HISS run on InCuAu₃ (001) surface in Pmmn, #59, slab thickness = 15.6 Å finished: work function = 4.12 eV
GGA-PBEsol run on Mo₃TaCN (100) surface in Imm2, #44, slab thickness = 6.4 Å finished: DOS near EF (about ±0.2 eV) = 0.666 states/eV per atom
HSE run on Zn₅Pd (110) surface in Amm2, #38, slab thickness = 3.5 Å finished: work function = 4.18 eV
GGA-PBEsol run on Hf3Ni4Ge2Si2 in Immm finished: mean atomic volume = 14.1 Å³/atom
HSE06+D3 run on Sn3O4 in P21/c, sheet, 2 layers finished: energy of cleavage = 0.30 J m-2
DFT-LDA run on RuRhAl2 in Fm-3m, (110) surface, 8.4 Å film (remark: doubtful: it includes the strain energy of another functional's geometry) finished: surface energy γ = 2.62 J m-2
GGA-PBEsol run on ZnPt₃Ti₂ (100) surface in C2/m, #12, slab thickness = 8.2 Å finished: surface energy γ = 2.09 J m-2
HSE run on lanthanum orthoantimonate in C2/c, #15 finished: D_calc = 6.470 g cm⁻³, mean nearest-neighbor separation = 2.022 Å, lattice parameter a = 7.181 Å, unit-cell parameter b = 11.34 Å, lattice parameter c = 5.093 Å, interaxial angle β in the conventional cell = 126.5 deg
GGA-PBEsol run on indium(III) chloride, substitutional Zn on the In site (ZnIn) in a sheet, 1 in every 8 substituted finished: work function = 7.96 eV
HSE run on RuTaLiSi (110) surface in F4̄3m, #216, slab thickness = 6.4 Å (remark: doubtful) finished: work function = 3.52 eV
r2SCAN-L run on L12 Ir₃Ti in Pm3̄m, #221, substitutional In on the Ir site (InIr), 1 in every 24 substituted finished: DOS near EF (about ±0.4 eV) = 0.689 states/eV per atom
r2SCAN+D4 run on AlAu (001) surface in P4/nmm, #129, slab thickness = 5.3 Å finished: calculated band-gap energy = 0.00 eV [lab value: bulk AlAu (monoclinic B31, P21/m): band gap = 0 eV (metallic, no gap)]
HSE run on CuGa2Te4 in P-42m, I substituting for Te, 1 in 16 finished: DOS near EF (about ±0.4 eV) = 0.370 states/eV per atom
HSE run on Cd2HgZn2Se5 in R3m, (11-20) surface, 6.3 Å film finished: electron affinity (EA) = 3.91 eV
PET-MAD-S 1.6 (machine-learned potential) run on SnNa₄Se₄ (001) surface in P4̄2₁c, #114, slab thickness = 7.3 Å finished: surface energy γ = 0.35 J m-2
GGA-PBEsol run on Al₇Ag₂Ca₃ in R3̄m, #166 finished: mean atomic volume = 19.9 Å³/atom [lab value: volume = 20.31 Å³/atom (diffraction)]
GGA-PBEsol run on Ga₂InZr₂ in P4/mbm, #127, substitutional Si on the Ga site (SiGa), 12.5% Si-doped finished: DOS near EF (about ±0.4 eV) = 0.550 states/eV per atom
rVV10 run on BiCaBS₄ in C2/m, #12, 2D sheet, 1-layer finished: energy of cleavage = 0.45 J m-2
r²SCAN run on Ir₃B₂ in Fdd2, #43, neutral Ir-site vacancy (VIr) (site 1 of 2), 30-atom host supercell finished: average outward relaxation of the first-neighbor shell around the defect = -0.025 Å, max. displacement of host atoms = 0.099 Å
r²SCAN run on Cu₅Pd₄ (100) surface in I4/mmm, #139, slab thickness = 8.0 Å finished: DOS near EF (about ±0.2 eV) = 0.580 states/eV per atom
PET-MAD-S 1.6 (machine-learned potential) run on Bi₇Hf₄Sb in I4̄2m, #121 finished: vt (polycrystal) = 1.546 km/s, elastic Debye temperature θD = 173.3 K
HSE run on ZrHfCTe in P3̄m1, #164, neutral Te on the Hf site (TeHf), 32-site supercell, all Δμ = 0 relative to the elemental phases (remark: doubtful: it includes the strain energy of another functional's geometry) finished: ΔEf = 6.07 eV
r2SCAN+SOC run on La2RhAl4Ge2 in C2/m finished: DOS near EF (about ±0.4 eV) = 0.401 states/eV per atom
r²SCAN run on In₆ZnBa in P4/mmm, #123 finished: lattice parameter a = 5.028 Å, lattice parameter c = 8.765 Å